When Cl at the Se position (Cl$_{Se}$) in magnesium scandium selenide (MgSc$_2$Se$_4$) in I4$_1$/amd, no. 141 (1 out of 16) is calculated with PBE0, the calculated electronic gap between occupied and empty levels is 0.000 eV.
We ran PBE on a neutral Cu vacancy (2-fold site) in Cu4O3 in I41/amd (28-atom cell) (remark: doubtful) and found that its net spin magnetisation per cell is 2.322 Bohr magnetons.
When a neutral Sn-site vacancy (V$_{Sn}$) in GeSi$_2$C$_2$Sn in I$\bar{4}$m2, no. 119 (30-atom supercell, elemental reference states) is calculated with BLYP (remark: doubtful: it includes the strain energy of another functional's geometry), the formation energy is 1.84 eV.
We ran PBE on neutral antisite Hf on the Mg sublattice (Hf$_{Mg}$) in MgHfOs$_2$C$_4$ in P4mm, no. 99 (32-atom host supercell) and found that its mean radial displacement of the defect's first coordination shell (positive outward) is -0.030 Å and its maximum host-atom displacement is 0.073 Å.
We ran PBE on the (11$\bar{2}$0) facet of PbCdSSe in R3m, no. 160 (film 6.3 angstroms in thickness) and found that its ionization potential is 5.38 eV.
We ran PBEsol on As substituting for Se (next to 3 Cd and 1 Mg) in MgCd2ZnSe4 in R3m (6.25% As) and found that its lattice parameter a is 4.174 Å, its lattice parameter c is 41.61 Å, its average distance from the dopant site to its 4 nearest neighbors is 2.582 Å and its atomic volume change ΔΩ/Ω$_0$ is -0.147 %.
When TiPt$_2$S$_2$Se$_4$ in P3m1, no. 156 is calculated with optB88-vdW, the DOS within ~0.4 eV of E$_F$ is 0.289 states/eV per atom.
When a neutral Mg-site vacancy (V$_{Mg}$) (site 1 of 2) in Mg$_2$Hg in Pnma, no. 62 (supercell of 24 atoms, under magnesium-rich conditions) is calculated with PBE (remark: doubtful: it includes the strain energy of another functional's geometry), the formation energy is 0.50 eV.
When SnGeO$_4$ in Cmmm, no. 65 is calculated with PBEsol, the V/N is 10.8 Å³ per atom.
We ran PBE on the (10$\bar{1}$0) facet of Na$_2$AgSn in P6$_3$/mmc, no. 194 (film 8.4 angstroms in thickness) and found that its average nearest-neighbor distance ⟨d$_{NN}$⟩ is 3.003 Å, its vertical distance between the film's topmost and bottommost nuclei is 7.032 Å and its closest atom–atom distance is 2.781 Å.
We ran LDA on W$_2$S$_3$Te in Pmn2$_1$, no. 31 (remark: doubtful) and found that its electron effective mass m* is 0.52 m0.
When the (11$\bar{2}$0) facet of tr6-calcium disilicide (film 3.9 angstroms in thickness) is calculated with RPBE (remark: doubtful: it includes the strain energy of another functional's geometry), the surface energy σ is 0.79 J/m2.
When Al at the Ge position (Al$_{Ge}$) (site 5 of 5) in Sn$_3$Ge$_5$CSi$_3$ in P3m1, no. 156 (x_Al = 6.67%) is calculated with rev-vdW-DF2, the lattice parameter a is 4.005 Å, the lattice parameter c is 19.89 Å, the average distance from the dopant site to its 4 nearest neighbors is 2.504 Å and the atomic volume change ΔΩ/Ω$_0$ is 0.433 %.
We ran PBE on L10 NiFe in P4/mmm and found that its total magnetic moment per atom is 1.59 μ_B/atom. As measured, Fe0.5Ni0.5 (alloy, Fm-3m) has a saturation moment per atom of 1.69 μB (experimental value quoted from Swartzendruber et al.).
When a sheet of Mo$_2$S$_3$Se in Pm, no. 6 (1L) is calculated with r2SCAN+D3(BJ), the average nearest-neighbor distance ⟨d$_{NN}$⟩ is 2.420 Å, the thickness between the outermost atoms is 3.264 Å, the lattice parameter a is 3.204 Å and the lattice constant b is 5.544 Å.
We ran MS2 on a sheet of SnGeSe$_2$ in Pmc2$_1$, no. 26 (3-layer) and found that its calculated direct gap E$_g$,dir is 0.730 eV.
When FePtNi in P3m1 is calculated with SevenNet-l3i5 (machine-learned potential), the C44 is 35.08 GPa, the isotropic Poisson ratio (VRH) is 0.371, the aggregate compressional wave velocity V$_P$ is 4.504 km s⁻¹, the v$_t$ (polycrystal) is 2.040 km s⁻¹ and the elastic Debye temperature θ$_D$ is 293.9 K.
We ran PBEsol on a neutral Si-site vacancy (V$_{Si}$) in SnSi$_3$Ge$_4$ in P$\bar{4}$3m, no. 215 (32-atom supercell, elemental reference states) (remark: doubtful: it includes the strain energy of another functional's geometry) and found that its formation energy is 1.59 eV.
We ran HSE06 on the (100) facet of MgTe$_3$ in P$\bar{4}$2$_1$m, no. 113 (film 11.7 angstroms in thickness) (remark: doubtful: the cells may differ in a second way, such as a distortion that only some of them made, so their differences needn't come from the stated change) and found that its ionization potential is 5.53 eV.
When In at the Zn position (In$_{Zn}$) in CaZn$_2$Sb$_2$ in P$\bar{3}$m1, no. 164 (1 out of 12) is calculated with revPBE, the DOS within ~0.4 eV of E$_F$ is 0.131 states/eV per atom.
We ran r2SCAN on Cr$_2$TaNbO$_8$ in C222, no. 21 and found that its total magnetic moment per atom is 0.50 μ_B/atom.
When a neutral N-site vacancy (V$_{N}$) in Ti$_4$C$_3$N in Pm$\bar{3}$m, no. 221 (32-atom host supercell) is calculated with PBEsol, the DOS within ~0.4 eV of E$_F$ is 0.265 states/eV per atom.
We ran PBEsol on a neutral Cu interstitial (Cu$_{i}$) in copper (Cu) in Fm$\bar{3}$m, no. 225 (27-atom supercell, elemental reference states) and found that its formation energy is 5.03 eV.
When the (100) facet of Al$_5$P$_2$As$_3$ in I$\bar{4}$m2, no. 119 (film 4.0 angstroms in thickness) is calculated with LDA, the CBM depth below vacuum is 3.79 eV.